DFT results

As measured, unstrained Bi2Se3 (R-3m) has a volume of 28.38 Å³/atom (diffraction). We ran GFN1-xTB (tight binding) on rhombohedral bismuth selenide (-1.5% uniaxial strain parallel to [0001]) and found that its average volume per atom is 25.5 Å³/atom. When VMoN [P4/nmm] is calculated with DFT-PBEsol, the average volume per atom is 10.8 Å³/atom. We ran r2SCAN+D3(BJ)-ATM+SOC on KCdYF<sub>6</sub> [P312] and found that its average volume per atom is 17.9 Å³/atom. We ran PET-OMat-S (machine-learned potential) on Al<sub>5</sub>P<sub>3</sub>Sb<sub>2</sub> [R3m] (-3% (10-10) biaxial strain) and found that its average volume per atom is 23.4 Å³/atom. We ran DFT (LDA) on Ag2HgSiTeSe3 [Pmn21] and found that its average volume per atom is 25.7 Å³/atom. When Dy<sub>2</sub>ScInO [P4/mmm] is calculated with SevenNet-l3i5 (machine-learned potential), the average volume per atom is 20.8 Å³/atom. When HfMgAl2 [P4/mmm] is calculated with revTPSS, the average volume per atom is 17.8 Å³/atom. We ran MACE-MPA-0 (machine-learned potential) on SrAs<sub>2</sub>Sc<sub>2</sub>O<sub>7</sub> [R32] and found that its average volume per atom is 19.0 Å³/atom.